First-principles data

* Co₂ZrSi₂ (space group #139), ε_biax = -1% in the (110) plane: SevenNet-l3i5 (machine-learned potential) energy relative to the unstrained cell 2.695 meV/atom, mean in-plane stress, positive in tension -3.213 GPa
* Y₂HfTiO₇ (space group #8): SevenNet-l3i5+D3(BJ) (machine-learned potential) shear modulus (Hill average) 33.36 GPa, Young's modulus (Hill average) 91.04 GPa, Poisson's ratio (Hill average) 0.365, longitudinal speed of sound in a polycrystal 5.595 km/s, transverse speed of sound in a polycrystal 2.582 km/s, elastic Debye temperature 346.8 K
* YAl₃Ga₂N₆ (space group #156), ε_biax = -1.2% in the (0001) plane: DFT (PBEsol) lowest optical phonon at the zone centre (negative if imaginary) 78.28 cm⁻¹
* B2 ScPt (space group #221): DFT (PBEsol) volume 17.4 Å³/atom; vs experimental value: volume 17.48 Å³/atom (diffraction)
* PdSeS (space group #29), uniaxial strain ∥ [010]: +1.5%: rev-vdW-DF2 volume 20.4 Å³/atom
* InGaAs2 (space group Amm2): PET-MAD-S 1.6+D3(BJ) (machine-learned potential) volume 25.1 Å³/atom
* W₂TeSe₃, nanosheet: DFT (PBE) mean distance to the nearest neighbour 2.577 Å, height between the outermost atoms 3.565 Å, lattice constant a 3.376 Å, lattice constant b 5.836 Å, mean distance from the Te site to its 3 nearest neighbours 2.725 Å
* SrCuOS (space group #6), uniaxial strain ∥ [100]: -3%: DFT-LDA lattice constant a 6.185 Å, lattice constant b 3.394 Å, lattice constant c 6.502 Å, density 4.988 g/cm³, mean distance to the nearest neighbour 2.105 Å, shortest distance from S to its first shell of neighbours 2.140 Å
* LiAgFeTe₂ (space group #12), at p = 1.5 GPa: DFT-LDA (remark: not the ground state) density of states within about 0.2 eV of the Fermi level 1.036 states/eV per atom, spin polarisation near the Fermi level -71.37 %, largest spin moment on one atom 2.696 μB
* HfZr₃Se₈ (space group #1): r2SCAN meta-GGA density 6.336 g/cm³, mean distance to the nearest neighbour 2.668 Å, lattice constant a 6.434 Å, lattice constant b 6.669 Å, lattice constant c 6.706 Å, mean distance from the Se site to its first shell of neighbours 2.748 Å
* Ga₄AlN₅ (space group #119): DFT (PBE) lowest optical phonon at the zone centre (negative if imaginary) 126.8 cm⁻¹, mean electronic relative permittivity 5.749, long-wavelength refractive index (mean over directions) 2.398; vs experimental value: Al0.2Ga0.8N (alloy, P63mc): electronic permittivity 4.65 (film, along c, strained on GaN, infrared reflectance fit)
* MnFePtNi (space group #47), uniaxial strain ∥ [100]: +0.8%: r2SCAN meta-GGA density of states within about 0.2 eV of the Fermi level 0.514 states/eV per atom, mean Fermi velocity 4.800 10⁵ m/s, spin polarisation near the Fermi level -38.44 %, largest spin moment on one atom 3.831 μB